Within HSE06, the SnHg$_{3}$S$_{4}$(100) surface (I$\bar{4}$2m) (t$_{film}$ = 9.0 Å) (remark: doubtful: it includes the strain energy of another functional's geometry) is found to have a surface formation energy of 0.26 J/m^2.

Within r²SCAN, Sr3LaNi8 (R3m) is found to have a density ρ of 7.307 g/cm3, an avg. NN distance r$_{NN}$ of 2.724 angstrom, a lattice constant a of 5.196 angstrom, a c-axis lattice parameter of 25.41 angstrom and an avg. distance from Sr to its 16 NNs of 3.082 angstrom.

Within HSE06, Sr$_{3}$PbBa$_{2}$B$_{2}$N$_{6}$ (I4mm) is found to have a calculated band gap of 1.50 eV.

Within PBEsol, MnV$_{3}$Cr$_{3}$Ru (Pmmm) is found to have a ΔH$_{f}$ of -0.16 eV per atom.

The (110) surface of Mg2Au3Bi (P4/mmm) (9.4 Å film) was studied in r²SCAN+SOC, where its calculated band gap equals 0.00 eV.

the Ca$_{4}$BiTe$_{2}$Br(100) surface (I4/mmm) (t$_{film}$ = 12.5 Å) was studied in HSE06, where its avg. NN distance r$_{NN}$ equals 3.109 angstrom, its slab thickness d between the centres of the outermost atoms equals 9.970 angstrom and its shortest interatomic distance equals 3.052 angstrom.

Within r²SCAN, a neutral vacancy on the tin sublattice ($\mathrm{V_{Sn}}$) (next to 2 Ge and 2 Si) in Sn$_{3}$Ge$_{4}$Si$_{5}$ (Cm) (supercell of 24 atoms) is found to have a mean radial shift ⟨Δr⟩ of the defect's first neighbours (negative if inward) of -0.791 angstrom and a largest displacement of a host atom of 2.650 angstrom.

Within r²SCAN, the BaMnP$_{2}$Se$_{8}$(10$\bar{1}$0) surface (P$\bar{3}$) (t$_{film}$ = 10.5 Å) is found to have an IP of 5.89 eV.

Within WC, CoPt$_{3}$ (P4/mmm) is found to have a magnetic moment of 0.70 μB per atom. Experimentally, Co0.25Pt0.75 (Pm-3m) has a saturation moment per atom of 0.7 μB.

Within r²SCAN, Cd$_{8}$O$_{5}$SeTe$_{2}$ (Pmm2) is found to have a volume per atom of 21.0 Å³/atom.

Within MS1, a zinc substitutional on indium ($\mathrm{Zn_{In}}$) (site 3 of 3) in In$_{3}$Ga$_{5}$P$_{2}$As$_{6}$ (P1) (1 of 6 replaced) (remark: doubtful: it includes the strain energy of another functional's geometry) is found to have a substitution energy E$_{sub}$ of 0.39 eV.

the Sc$_{3}$CuAl$_{2}$(101) surface (P4/mmm) (t$_{film}$ = 15.3 Å) was studied in HSE06 (remark: doubtful: it includes the strain energy of another functional's geometry), where its surface formation energy equals 1.63 J/m^2.

Within r²SCAN, the Al$_{2}$CS(110) surface (I$\bar{4}$2d) (t$_{film}$ = 10.6 Å) is found to have a calculated min. direct gap of 1.752 eV.

the Ti$_{3}$MoN$_{2}$(110) surface (C2/m) (t$_{film}$ = 11.3 Å) was studied in r²SCAN, where its WF equals 3.34 eV.

Within HSE06, a neutral vacancy on the silicon sublattice ($\mathrm{V_{Si}}$) (site 6 of 7) in Si$_{7}$C$_{4}$Ge$_{3}$ (P1) (28-site supercell, all Δμ = 0 relative to the elemental phases) (remark: doubtful: it includes the strain energy of another functional's geometry) is found to have an E$_{form}$ of 4.70 eV.

A neutral vacancy on the palladium sublattice ($\mathrm{V_{Pd}}$) (10-fold site) in Pd$_{7}$BiAs$_{2}$ (Fmmm) (30-site supercell, all Δμ = 0 relative to the elemental phases) was studied in rev-vdW-DF2 (remark: doubtful: it includes the strain energy of another functional's geometry), where its E$_{form}$ equals 0.68 eV.

the Zr$_{3}$Zn$_{2}$O(001) surface (P4$_{1}$32) (t$_{film}$ = 7.2 Å) was studied in HSE06 (remark: doubtful: it includes the strain energy of another functional's geometry), where its surface formation energy equals 1.76 J/m^2.

An indium substitutional on tin ($\mathrm{In_{Sn}}$) in Cu$_{2}$Sn (P4/nmm) (1 of 8 replaced) was studied in HSE06, where its DOS within ~0.4 eV of E$_{F}$ equals 0.257 states/eV per atom.

Within HSE06, a neutral vacancy on the strontium sublattice ($\mathrm{V_{Sr}}$) in FrSrF$_{3}$ (Pm$\bar{3}$m) (supercell of 35 atoms) is found to have a calculated widest band gap in the vicinity of the Fermi level of 7.244 eV, a calculated occupied-unoccupied gap of 0.082 eV, a net spin magnetisation per cell of 2 Bohr magnetons and a largest atomic spin magnetic moment of 0.291 Bohr magnetons.

Within r²SCAN, neutral carbon at an interstitial site ($\mathrm{C_{i}}$) in Ru$_{2}$CuAl$_{3}$ (P4/nmm) (24-site supercell, all Δμ = 0 relative to the elemental phases) is found to have an E$_{form}$ of 3.35 eV.

Within r²SCAN+SOC, the (100) surface of CaPt2GeSi (P4/nmm) (6.4 Å film) is found to have a surface formation energy of 1.03 J/m^2.

A phosphorus substitutional on tellurium ($\mathrm{P_{Te}}$) (site 2 of 4) in HfTiSe$_{2}$Te$_{2}$ (P3m1) (1 of 12 replaced) was studied in rVV10, where its substitution energy E$_{sub}$ equals 0.69 eV.

Within PBEsol, the (001) surface of VSi2O6 (C2/c) (7.5 Å film) is found to have a surface formation energy of 1.62 J/m^2.

Within HSE06, a nitrogen substitutional on oxygen ($\mathrm{N_{O}}$) in YAuOSe (Cmme) (1 of 8 replaced) is found to have a calculated occupied-unoccupied gap of 0.000 eV.